First-principles data

According to HSE06@PBE, a free-standing 2D crystal of Sb2S3 (antimony trisulfide) in C2/m, monoclinic (2-layer-thick film) has a theoretical Eg of 1.7 eV. As measured, bulk Sb2S3 (orthorhombic, Pnma) has a band gap of 1.72 eV (298 K, direct).

At the TPSS level, Sc incorporated on the Ti sublattice (site 1 of 3) in TiSiC2 in P3m1, trigonal (1 out of 9) shows a theoretical widest gap in the density of states around EF of 0.480 eV and a theoretical electronic gap between occupied and empty levels of 0.000 eV.

At the PBE+D3(BJ) level, neutral interstitial O in fcc aluminum (cell size N_atoms = 27) (remark: doubtful) shows an electronic DOS in a window of about ±0.4 eV centered on the Fermi energy of 0.379 states/eV per atom.

At the Stillinger-Weber (force field) level, Cd6SeS5 in P31m shows an atomic volume of 25 Å³/atom.

According to DFT (PBE), a (11-20)-oriented surface of ZnHfO3 in R3c, rhombohedral (thickness t = 5.3 Å) (remark: doubtful: it includes the strain energy of another functional's geometry) has a surface energy of 1.4 J/m^2.

According to DFT (PBE), Yb4S3O in Pm-3m (remark: doubtful) has a VRH shear modulus G of 55.25 GPa, a Young's modulus E in the Hill approximation of 130.6 GPa, a Poisson's ratio (Hill) of 0.181, a polycrystalline longitudinal sound velocity of 4.123 km/s, a transverse acoustic velocity vT in polycrystalline form of 2.572 km/s and a Debye temperature from elastic wave velocities of 310.9 K.

According to DFT (PBE), 2H-MoSSe in P63mc has a theoretical widest gap in the density of states around EF of 0.810 eV and a theoretical electronic gap between occupied and empty levels of 0.810 eV. In the lab, MoSSe (P3m1) shows an optical gap of 1.78 eV (film, 1 layer, 0 K, photoluminescence of the neutral exciton).

According to Stillinger-Weber (force field), ordered ZnTe0.5Se0.5 in P-4m2, tetragonal has an atomic volume of 26 Å³/atom.

At the PET-OMat-S (machine-learned potential) level, Mo2Co2Ni in I4/mmm, tetragonal shows an elastic stiffness c44 of 88.55 GPa, a Poisson's ratio (Hill) of 0.376, a polycrystalline longitudinal sound velocity of 5.625 km/s, a transverse acoustic velocity vT in polycrystalline form of 2.508 km/s and a Debye temperature from elastic wave velocities of 360.1 K.

According to r2SCAN+D3(BJ)-ATM, GeSiO4 in C2 has a theoretical widest gap in the density of states around EF of 4.912 eV and a theoretical electronic gap between occupied and empty levels of 4.912 eV.

At the DFT (PBE) level, the (100) surface of Co2Si in Pnma (4.9 Å film) shows a surface energy of 2.1 J/m^2.

According to DFT-LDA, As incorporated on the S sublattice in VSSe in P63mc, hexagonal (1 out of 8) has an electronic DOS in a window of about ±0.4 eV centered on the Fermi energy of 0.656 states/eV per atom and a largest local magnetic moment (spin contribution) of 0.000 Bohr magnetons.

According to WC, a free-standing 2D crystal of Mo3Se5S (remark: doubtful: it includes the strain energy of another functional's geometry) has a mixing energy relative to isostructural MoSe2 and MoS2 sheets of -0.136 meV/atom.

According to PET-MAD-S 1.6+D3(BJ) (machine-learned potential), CdTeMoO6 in P-421m, tetragonal has an atomic volume of 14 Å³/atom. When it is measured, the volume is 14.07 Å³/atom (293 K, diffraction).

According to DFT (PBEsol), a (11-20)-oriented surface of ordered Sn0.5Ge0.25Si0.25 in P3m1, trigonal (4.2 Å thick hydrogen-passivated film) has an E_surf with the bulk solid and H2 molecules as reference states of 0.215 J/m^2.

At the DFT (PBE) level, a (110)-oriented surface of rutile germanium dioxide in P42/mnm, tetragonal (thickness t = 15.9 Å) shows an E_vac − E_CBM of 6.6 eV.

At the PET-OMat-S+D3(BJ) (machine-learned potential) level, In2ScAlN4 in Cm shows an atomic volume of 14 Å³/atom.

At the DFT-LDA level, a (001)-oriented surface of Mo (molybdenum) in Im-3m, cubic (thickness t = 9.4 Å) (remark: doubtful: it includes the strain energy of another functional's geometry) shows a surface energy of 3.8 J/m^2. In the lab, Mo (bcc, Im-3m) shows a mean surface energy of 2.2 J/m².

According to DFT (PBE), a (10-10)-oriented surface of Ti3CN2 in P-3m1, trigonal (thickness t = 5.2 Å) has an average distance from each atom to its closest neighbor of 1.935 Å, a film thickness measured between the outermost atomic centers of 4.011 Å and a minimum interatomic distance of 1.902 Å.

At the r2SCAN meta-GGA level, a (100)-oriented surface of MnFeCo in I4mm, tetragonal (thickness t = 7.0 Å) (remark: doubtful: it includes the strain energy of another functional's geometry) shows a surface energy of 2.2 J/m^2.

At the r2SCAN meta-GGA level, ordered SnS1.5Se0.5 in P3m1, trigonal shows a theoretical widest gap in the density of states around EF of 1.014 eV and a theoretical electronic gap between occupied and empty levels of 1.014 eV.

According to DFT-LDA, a (001)-oriented surface of AuCuAl2 in P21/m, monoclinic (thickness t = 18.9 Å) (remark: doubtful: it includes the strain energy of another functional's geometry) has a surface energy of 1.9 J/m^2.

According to PET-OMAD-S+D3(BJ) (machine-learned potential), Si incorporated on the Ga sublattice (site 1 of 3) in ordered CuIn0.25Ga0.75O2 in P2/m, monoclinic (1 out of 6) has an energy of substitution of -0.9 eV.

At the PBE+D3(BJ) level, a neutral Mo interstitial in ordered W0.25Mo0.75S2 in Pmm2, orthorhombic (cell size N_atoms = 24) (remark: doubtful) shows a net spin magnetic moment per cell of 0.190 Bohr magnetons and a largest local magnetic moment (spin contribution) of 0.051 Bohr magnetons.